monoclinic Sc4InGaN6 (Pm) was studied in DFT-r2SCAN (remark: doubtful), where its hole mass (harmonic mean over directions) equals 0.589 m_e.
tetragonal SrSe2 (I4/mcm) was studied in DFT-PBEsol, where its bulk modulus equals 47 GPa.
rhombohedral ordered Ge0.3Si0.7 (R3m) was studied in PET-OMAD-S (machine-learned potential) (remark: without LO-TO splitting), where its top optical phonon equals 491 cm⁻¹. Experiment gives Ge0.3Si0.7 (alloy, Fd-3m) a highest zone-centre phonon of 499 cm⁻¹ (film, Raman).
orthorhombic GeZrS3O (Amm2) was studied in DFT-PBE, where its volume equals 19.0 Å³ per atom.
Within GFN1-xTB (tight binding), rhombohedral ordered Ge0.75Si0.25 (R-3m) (+3% (0001) biaxial strain) is found to have a calculated band gap of 0.00 eV.
Within DFT-PBEsol, monoclinic ordered Mg0.5Zn0.5O (Pc) (remark: without LO-TO splitting) is found to have a top optical phonon of 552 cm⁻¹.
Within DFT-PBE, rhombohedral ordered AlAs0.4Sb0.6 (R3m) (at the lattice parameters of Ga5As2Sb3) is found to have a mean distance to the nearest neighbour of 2.578 Å and a mean distance from the Al site to its 4 nearest neighbours of 2.617 Å.
Within DFT-PBEsol, hexagonal ZrMoN2 (P-6m2) (+1% (0001) biaxial strain) is found to have a strain normal to the (0001) plane of -0.559 %.